Computed values

| crystal | space group | case | functional | remark | result | observed |
|---|---|---|---|---|---|---|
| ZrRuN2 | R-3m | +3% uniaxial strain along [11-20] | SevenNet-0+D3(BJ) (machine-learned potential) | - | volume 10.6 Å³/atom | - |
| MoSe2 | - | 2D sheet, on the lattice of MoS2 | MS2 | - | calculated band gap E_g 1.42 eV | - |
| cubic NaTaO3 | Pm-3m | -1.5% uniaxial strain along [001] | SevenNet-0+D3(BJ) (machine-learned potential) | - | lowest zone-center optical phonon frequency (negative if imaginary) -70.46 cm⁻¹ | - |
| NaLaZr2O6 | Fm-3m | - | PBE | - | calculated band gap E_g 2.66 eV | - |
| LaNi2Ge2 | I4/mmm | - | LDA | doubtful: it includes the strain energy of another functional's geometry | formation energy from the elements -0.71 eV/atom | - |
| ScPbAsI2 | P-6m2 | - | LDA | doubtful: it includes the strain energy of another functional's geometry | formation energy from the elements -0.56 eV/atom | - |
| TaVN | P4/nmm | - | PBEsol | - | bulk resistivity × MFP, basal plane 8.706 10⁻¹⁶ Ω m²; c-axis resistivity scaling figure of merit (ρ_0λ) 26.00 10⁻¹⁶ Ω m²; Poisson's ratio ν_H in the Hill approximation 0.268; speed of sound (longitudinal, polycrystalline) 6.610 km/s; isotropic aggregate V_S 3.722 km/s; Θ_D (elastic) 548.1 K | - |
| BiAlPAs | Pmm2 | at 2 GPa | SevenNet-l3i5 (machine-learned potential) | - | volume 27.2 Å³/atom | - |
| Sr2CoWO6 | I4/m | - | rSCAN | doubtful | DOS within ~0.2 eV of E_F 0.126 states/eV per atom; spin polarisation of the electronic states near the Fermi level -99.99 % | - |
| Re2STe3 | P-3m1 | - | rev-vdW-DF2 | - | DOS within ~0.4 eV of E_F 0.845 states/eV per atom | - |
| SnSi7 | P-4m2 | - | PBE | - | incompressibility 79 GPa | - |
| CsP2BiSe6 | P21 | - | HSE06@PBE | - | calculated lowest direct band-gap energy E_dir 2.807 eV | - |
| CdZnSe2 | P3m1 | at 4 GPa | PBEsol | - | volume 23.6 Å³/atom | - |
| L12 Ni3Pt | Pm-3m | - | PBEsol | - | length of lattice vector a 3.601 Å; density ρ 13.20 g/cm3; nearest-neighbor distance averaged over all atoms 2.546 Å | a = 3.646 Å (295 K) |
| In3AlGaN2Sb3 | Cm | - | PBE | - | formation energy from the elements 0.03 eV/atom | - |
| CoAl2 | P-3m1 | - | PBE | - | DOS within ~0.2 eV of E_F 0.604 states/eV per atom; mean Fermi velocity ⟨v_F⟩ 4.626 10⁵ m/s; spin polarisation of the electronic states near the Fermi level -9.39 %; maximum spin magnetic moment on a single atom 0.591 μ_B | - |